Computed values

r²SCAN predicts that BaGe<sub>6</sub>N<sub>8</sub> (Imm2) has a shear modulus of elasticity of 78 GPa and a Young modulus of 196 GPa.
r²SCAN predicts that Tc<sub>5</sub>Si<sub>3</sub> (I4/mcm) has an E<sub>f</sub> of -0.43 eV atom⁻¹.
HSE predicts that NaDyO2 (I41/amd) (remark: 4f levels left out) has a calculated E<sub>g</sub> (direct) of 5.87 eV.
r²SCAN gives FeCo2Ga4 (I4/mmm) a largest atomic magnetic moment of 1.96 Bohr magnetons, a magnetization of 0.03 T and an absolute DOS spin polarization at E<sub>F</sub> of 64 %.
r²SCAN predicts that TiAl<sub>5</sub> (P4/nmm) has a calculated density of 3.20 g/cm^3, an E<sub>coh</sub> of 4.03 eV atom⁻¹ and a DOS at the Fermi level of 0.434 per eV per atom.
r²SCAN predicts that Zr<sub>2</sub>RhB<sub>5</sub> (R-3m) has a K<sub>0</sub> of 241 GPa.
rev-vdW-DF2 predicts that ZrSe5 (Cmcm) has an average volume per atom of 26.2 Å³/atom.
r2SCAN+rVV10 gives As2TeSe2 (C2/m) an average volume per atom of 26.1 Å³/atom.
r2SCAN+rVV10 predicts that Ag<sub>4</sub>Sn<sub>7</sub>Se<sub>16</sub> (R-3m) has a magnetization M of 0.00 Bohr magnetons per atom.
PBEsol ΔSCF, scaled to measurement gives SrCaSiO4 (P21/c) (site: Sr) an estimated lowest 4f→5d absorption energy of Ce³⁺ of 3.87 eV.
r²SCAN gives CoGaGe (Pnma) a shear modulus of elasticity of 50 GPa and a Young modulus of 134 GPa.
HSE06+D3 predicts that YBiO<sub>4</sub> (Pbcm) has an E<sub>f</sub> of -2.13 eV atom⁻¹.